DFT results

BrCsI₂Sn perovskite (space group #123) (+2% uniaxial strain parallel to [100]) was studied in PBEsol, where its volume equals 45 Å³ per atom.
W3FeB8 (space group P3m1) was studied in PBE, where its volume equals 9 Å³ per atom.
Within rev-vdW-DF2, Al₂BGaN₄ (space group #156) is found to have a volume of 14 Å³ per atom.
Al₇InN₈ (space group #156) ((101̄0) in-plane biaxial strain of +1%) was studied in PBEsol, where its volume equals 11 Å³ per atom.
Cr₃Si (space group #223) was studied in PET-OMat-S (machine-learned potential), where its volume equals 11 Å³ per atom. Experiment gives Cr3Si (Pm-3n) a volume of 11.81 Å³/atom (diffraction).
AsIn₃P₂ (space group #21) was studied in PET-OMat-S (machine-learned potential), where its volume equals 27 Å³ per atom.
Within PET-OMAD-S (machine-learned potential), rock-salt SnS (space group Fm-3m) is found to have a volume of 24 Å³ per atom. In experiments on it, the volume is 24.39 Å³/atom (diffraction).
Within PBEsol, AsCaSY (space group #123) is found to have a volume of 23 Å³ per atom.